WMo3S4Te4 (Pm) by DFT-LDA -> D(E) averaged from about 0.4 eV below to about 0.4 eV above EF 0.355 states/eV per atom
ferroelectric LiNbO3 (R3c), -1.5% biaxial strain in the (0001) plane by DFT (PBE) -> computed Eg^dir 3.583 eV; vs observed: unstrained LiNbO3 (R3c): smallest direct gap 3.9 eV (single crystal, 298 K, direct transition)
CaNi2As2 (I4/mmm) by DFT (PBEsol) -> average volume per atom 16.1 Å^3/atom
Ge2Sb4Se3Te5 (R3m), +2.25% equibiaxial strain in (0001), other strain components zero by rev-vdW-DF2 -> mean distance to the closest neighbouring atom 2.948 Å, shortest Ge–X distance (X in the first shell) 2.743 Å, maximum first-shell Ge–neighbour separation r_max 2.861 Å
In2Ga3AlSb6 (Cm) by DFT (PBEsol) -> ρ_calc 5.402 g/cm³, mean distance to the closest neighbouring atom 2.679 Å, cell parameter a 16.41 Å, b-axis lattice constant 4.410 Å, c-axis lattice parameter 10.57 Å, conventional-cell β 105.9 °
Pt2GaSb (Pmn21), +1.2% biaxial strain in the (001) plane by DFT (PBEsol) -> cell parameter a 3.870 Å, b-axis lattice constant 6.078 Å, c-axis lattice parameter 6.065 Å, ρ_calc 13.54 g/cm³, mean distance to the closest neighbouring atom 2.593 Å, shortest Sb–X distance (X in the first shell) 2.674 Å
B1 ZrN by r2SCAN meta-GGA -> average volume per atom 12.0 Å^3/atom; vs observed: volume 11.99 Å³/atom (diffraction)
cubic HgTe (F-43m) by SevenNet-0 (machine-learned potential) -> polycrystalline longitudinal sound velocity 2.446 km/s, aggregate shear-wave velocity VS 1.077 km/s, θD^el 108.6 K; vs observed: longitudinal speed of sound 2.76 km/s (298 K), Debye temperature 143 K (cubic)
Sn5CdO6 (Cm) by DFT (PBE) -> effective mass of electrons 0.27 m₀
HfTiO4 (I-4m2), +3% uniaxial strain along [001] by DFT (PBEsol) (remark: doubtful) -> minimum optical phonon frequency ω_min at the Γ point (imaginary modes negative) -60.49 cm^-1
AlN (P-6m2) by optB88-vdW -> computed Eg^dir 2.005 eV; vs observed: AlN (F-43m): smallest direct gap 5.93 eV (film, spectroscopic ellipsometry)
HfTi4Se10 (P-3m1), -2.4% equibiaxial strain in (0001) by PBE+D3(BJ) -> D(E) averaged from about 0.4 eV below to about 0.4 eV above EF 0.313 states/eV per atom, energy relative to the unstrained structure 11.06 meV atom⁻¹, average in-plane stress (tensile positive) -3.378 GPa